As measured, GdVO4 (I41/amd) has a = 7.213, c = 6.348 Å. r2SCAN+D3 predicts that zircon-type gadolinium orthovanadate has a cell parameter a of 7.190 angstrom and a lattice parameter c of 6.329 angstrom.
In experiments on RbFeMo2O8 (P-3m1), a = 5.69, c = 7.48 Å. rev-vdW-DF2 gives RbFeMo₂O₈ (rubidium iron molybdate) (P-3m1) a cell parameter a of 5.722 angstrom and a lattice parameter c of 7.400 angstrom.
In the lab, TiAg (P4/nmm) shows a = 4.11 Å (tP4). optB88-vdW predicts that B11 TiAg (P4/nmm) has a cell parameter a of 2.909 angstrom and a lattice parameter c of 8.160 angstrom.
When Tl2Ba2CaCu2O8 (I4/mmm) is measured, a = 3.86, c = 29.39 Å (Bi2212 type). BLYP predicts that Tl-2212 (Tl2212) has a cell parameter a of 3.938 angstrom and a lattice parameter c of 30.839 angstrom.
In experiments on BeCl2 (Ibam), a = 5.285, b = 9.807, c = 5.227 Å (diffraction, on the paper's own axes). r2SCAN+D4 predicts that alpha-beryllium dichloride has a cell parameter a of 5.231 angstrom, a cell parameter along the b axis of 9.808 angstrom and a lattice parameter c of 5.210 angstrom.
When La2O2Te (I4/mmm) is measured, a = 4.123, c = 13.096 Å (diffraction). optB88-vdW gives La₂O₂Te (lanthanum oxytelluride) (I4/mmm) a cell parameter a of 4.130 angstrom and a lattice parameter c of 13.096 angstrom.
When MnFe2O4 (Fd-3m) is measured, a = 8.5 Å (spinel, 293 K). optB86b-vdW predicts that spinel Mn ferrite has a cell parameter a of 8.380 angstrom.
Experimentally, KSb (P21/c) has a = 7.156, b = 6.917, c = 13.355 Å (diffraction, on the paper's own axes). revPBE gives KSb (P2₁/c) a cell parameter a of 7.429 angstrom, a cell parameter along the b axis of 7.217 angstrom, a lattice parameter c of 13.807 angstrom and an angle between the a and c axes of 114.61 deg.
When Os2Si3 (Pbcn) is measured, a = 11.094, b = 8.927, c = 5.551 Å (diffraction, on the paper's own axes). SCAN predicts that Os₂Si₃ (osmium sesquisilicide) (Pbcn) has a cell parameter a of 11.120 angstrom, a cell parameter along the b axis of 8.909 angstrom and a lattice parameter c of 5.566 angstrom.
As measured, NaBr (Fm-3m) has a = 5.97 Å (rock-salt, 298 K). r2SCAN-L predicts that rock-salt NaBr (Fm-3m) has a cell parameter a of 5.910 angstrom.
Experimentally, Fe2As (P4/nmm) has a = 3.627, c = 5.973 Å (Cu2Sb type). HSE06+D3 gives Fe2As (P4/nmm) a cell parameter a of 3.668 angstrom and a lattice parameter c of 6.091 angstrom.
In experiments on Li2In2SiS6 (Cc), a = 12.074, b = 7.022, c = 12.08 Å (single crystal, 296 K, single-crystal diffraction, on the paper's own axes). PBE+D3 predicts that Li₂In₂SiS₆ (Cc) has a cell parameter a of 12.033 angstrom, a cell parameter along the b axis of 6.908 angstrom, a lattice parameter c of 12.036 angstrom and an angle between the a and c axes of 110.55 deg.